Simulation summary

rhombohedral Sc2Zn4AgNaO8 (space group R-3m, rhombohedral), temperature: 300
functional: DFT-r2SCAN
lattice thermal conductivity in its best direction at 300 K by the Boltzmann equation in r2SCAN: 16.64 W/(m K)
mean lattice thermal conductivity with one isotope of each element at 300 K by the Boltzmann equation in r2SCAN: 13.38 W/(m K)
share of the heat-carrying phonons' scattering that is by four-phonon collisions at 300 K by the Boltzmann equation in r2SCAN: 8.8 %
free path beyond which half of the heat is carried at 300 K by the Boltzmann equation in r2SCAN: 29.1 nm
lattice thermal conductivity along a at 300 K by the Boltzmann equation in r2SCAN: 16.64 W/(m K)
lattice thermal conductivity along b at 300 K by the Boltzmann equation in r2SCAN: 16.64 W/(m K)

orthorhombic CdNaSb (space group Pnma, orthorhombic)
functional: DFT-r2SCAN
energy of formation: -0.45 eV per atom

hexagonal boron monoarsenide (BAs) (space group P6_3mc, hexagonal)
functional: TASK
computed excess of the least direct gap over the band gap in TASK: 1.21 eV

anatase-type stannic oxide, temperature: 300, grain: 20
functional: DFT-HSE06
lattice thermal conductivity along c at 300 K by the Boltzmann equation in HSE06: 19.28 W/(m K)
experiment: SnO2 (tetragonal, P42/mnm): thermal conductivity 51.4 W/(m K) (single crystal, along c, 298 K, laser flash)

hexagonal BeHfC (space group P6_3/mmc, hexagonal)
functional: DFT-r2SCAN
energy of formation: -0.60 eV per atom

trigonal YGdO2Se (space group P3m1, trigonal)
functional: DFT-HSE06
computed least direct gap: 3.38 eV

c-boron nitride
functional: DFT-r2SCAN
energy of formation: -1.30 eV per atom
experiment: formation enthalpy -266.8 kJ/mol (cubic (c-BN), 298 K, fluorine combustion calorimetry)

rhombohedral BaLi4Se3 (space group R-3m, rhombohedral)
functional: r2SCAN+rVV10
volume: 22.4 Å³ per atom

tetragonal Ag2LaBaO4 (space group P4/mmm, tetragonal)
functional: DFT-r2SCAN
density: 7.21 g/cm³
energy above competing phases: 101 meV/atom
cohesive energy: 4.79 eV/atom
states at Fermi level: 0.11 per eV per atom

TiVO4 (space group Cmmm)
functional: DFT-PBEsol
density: 4.50 g/cm³
energy above competing phases: 44 meV/atom
states at Fermi level: 0.44 per eV per atom

HfTeS (space group C2/m), temperature: 300, bands: hse06, doping: 20
functional: Boltzmann transport with scattering in proportion to the density of states (r2SCAN's bands fitted to HSE06's, with spin-orbit coupling)
Seebeck coefficient with 10²⁰ electrons per cm³ at 300 K, with scattering in proportion to the density of states: 48 μV/K
Seebeck coefficient with 10²⁰ holes per cm³ at 300 K, with scattering in proportion to the density of states: 42 μV/K

mullite-type Ga4Bi2O9
functional: DFT-r2SCAN
volume: 13.0 Å³ per atom
experiment: volume 12.96 Å³/atom (diffraction)